[rev-vdW-DF2] LiBa4Ga5Se12 (P-42_1c, No. 114): formation energy = -1.24 eV per atom
[r²SCAN+D3] Ba5In4Te4S7 (Imm2): formation energy = -1.58 eV per atom
[RPBE] Zr5Pb3 (P6_3/mcm, No. 193): formation energy = -0.22 eV per atom; vs expt.: formation enthalpy -404 kJ/mol, or -0.524 eV per atom (give or take 0.032, by direct synthesis calorimetry)
[RPBE] inverse spinel CuFe2O4 (Imma): formation energy = -0.94 eV per atom; vs expt.: CuFe2O4 (phase not stated): formation enthalpy -230.69 kcal/mol (single crystal, 298 K)